Calculated properties

[r2SCAN+D3(BJ)] In3Al4P4As3 in R3m: volume = 23 Å^3/atom
[TPSS] Pt in Fm-3m: volume = 15 Å^3/atom [experiment: volume 15.09 Å³/atom (diffraction)]